{"formula": "B1 RbI", "expt.": "RbI (Fm-3m): highest zone-centre phonon = 76 cm⁻¹ (film, far-infrared transmission)", "xc": "MS2", "remark": "without LO-TO splitting", "highest phonon wavenumber at q = 0 (without LO–TO splitting) [cm^-1]": 72}
{"formula": "B1 CaS", "expt.": "highest zone-centre phonon = 232 cm⁻¹ (infrared spectroscopy)", "xc": "PBE0", "remark": "without LO-TO splitting", "highest phonon wavenumber at q = 0 (without LO–TO splitting) [cm^-1]": 226}
{"formula": "tetragonal URu₂Si₂", "sg": "I4/mmm, #139", "expt.": "highest zone-centre phonon = 434 cm⁻¹ (body-centred tetragonal, single crystal, 300 K, Raman scattering)", "xc": "revPBE+D3", "remark": "without LO-TO splitting", "highest phonon wavenumber at q = 0 (without LO–TO splitting) [cm^-1]": 490}
{"formula": "CsCl-type CsBr", "expt.": "highest zone-centre phonon = 76.39 cm⁻¹ (measured phonon dispersion)", "xc": "BLYP", "remark": "without LO-TO splitting", "highest phonon wavenumber at q = 0 (without LO–TO splitting) [cm^-1]": 44}
{"formula": "cubic CdO", "sg": "Fm3̄m, #225", "expt.": "highest zone-centre phonon = 262 cm⁻¹ (rocksalt, infrared measurements)", "xc": "PBE", "remark": "without LO-TO splitting", "highest phonon wavenumber at q = 0 (without LO–TO splitting) [cm^-1]": 228}
{"formula": "pyrochlore La2Hf2O7", "sg": "Fd-3m", "expt.": "highest zone-centre phonon = 755 cm⁻¹ (pyrochlore, powder, highest Raman-active mode, F2g, Raman spectroscopy)", "xc": "RPBE", "remark": "without LO-TO splitting", "highest phonon wavenumber at q = 0 (without LO–TO splitting) [cm^-1]": 713}
{"formula": "monoclinic Na₂Ti₃O₇", "sg": "P2₁/m, #11", "xc": "optB86b-vdW", "remark": "without LO-TO splitting", "highest phonon wavenumber at q = 0 (without LO–TO splitting) [cm^-1]": 886}